Computed values

Sr2SnGe3 (Pnma) by r2SCAN meta-GGA => volume 27 Å³ per atom
C24H16N8O12 (P-1) by r2SCAN+rVV10 => volume 10 Å³ per atom
BaPd6In6 (Immm) by r2SCAN meta-GGA => volume 20 Å³ per atom
AuIr3La2Ge4 (P-4m2) by r2SCAN meta-GGA => volume 19 Å³ per atom
Bi3Mg (Imm2) by r2SCAN+rVV10 => volume 30 Å³ per atom
AgNbAs2O8 (P-3m1) by r2SCAN meta-GGA => volume 14 Å³ per atom
Ca2RhGa3 (P63/mmc) by r2SCAN meta-GGA => volume 19 Å³ per atom
AlMo6W5 (Immm) by r2SCAN meta-GGA => volume 16 Å³ per atom
CuYCaS3 (P2_1/m) by r2SCAN meta-GGA => volume 21 Å³ per atom
Be2TlRbF6 (Imma) by r2SCAN meta-GGA => volume 15 Å³ per atom
ZnAuZrHf (Amm2) by r2SCAN meta-GGA => volume 19 Å³ per atom
InMgSc3 (Cmcm) by r2SCAN meta-GGA => volume 23 Å³ per atom
Al3NiLa3Ge2 (P-62m) by r2SCAN meta-GGA => volume 22 Å³ per atom
lutetium nickelate (LuNiO3) (Imma) by r2SCAN+U => volume 10 Å³ per atom [experiment: LuNiO3 (P21/c): volume 10.31 Å³/atom (diffraction)]
Al2IrZr6 (P-62m) by r2SCAN meta-GGA => volume 21 Å³ per atom
Ti12ZnGa3 (P4/mmm) by r2SCAN meta-GGA => volume 16 Å³ per atom